DFT results

PBEsol run on ScGaAl2N4 (P3m1), +1.5% biaxial strain in the (0001) plane, other dimensions held finished: energy relative to the unstrained structure = 6.505 meV atom⁻¹, mean in-plane normal stress in the tension-positive convention = 6.030 GPa
LDA run on BaCo2CN (Fmmm) (remark: doubtful: it includes the strain energy of another functional's geometry) finished: formation energy from the elements = -0.26 eV atom⁻¹
LDA run on CrPdOSe (Pm), +3% uniaxial strain along [100] finished: longest O bond length in the first coordination shell = 2.026 Å, mean transverse strain ε_trans = -0.658 %
PET-OMat-S (machine-learned potential) run on B20 CoSi (P213) (remark: without LO-TO splitting) finished: maximum zone-center phonon frequency (no LO-TO splitting) = 427 cm⁻¹ [observed: highest zone-centre phonon 423.4 cm⁻¹ (B20 cubic, single crystal, 40 K, inelastic neutron scattering)]
r²SCAN run on Ba2LaTaO6 (P4/mmm) finished: formation energy from the elements = -3.09 eV atom⁻¹
PBEsol run on Co2P (Fm-3m) finished: theoretical density = 7.470 g/cm^3, average nearest-neighbor distance = 2.207 Å, cell parameter a = 5.096 Å, average nearest-neighbor distance at the 4-coordinate Co site = 2.207 Å [observed: Co2P (Pnma): density 7.546 g/cm³ (x-ray)]
PBEsol run on ZrTaNb2N4 (R-3m), at 4 GPa finished: dilatation ΔV/V = -1.220 %
PBE+D3(BJ) run on ordered Ti0.5Zr0.5S2 (P3m1), -0.75% uniaxial strain along [11-20] finished: energy relative to the unstrained structure = 0.535 meV atom⁻¹, applied uniaxial stress (σ > 0 for tension) = -1.014 GPa
PBE+D3(BJ) run on Cd2AsCl (R3m) finished: formation energy from the elements = -0.34 eV atom⁻¹
MACE-MPA-0 (machine-learned potential) run on Co7AuIn4 (P2/m) finished: volume = 14.5 Å3/atom
PBE run on BaSrHfPbO6 (F-43m) (remark: doubtful) finished: hole effective mass mh* harmonically averaged over directions = 1.215 m_0
PW91 run on TlAsF6 (R-3) finished: calculated electronic band gap = 4.43 eV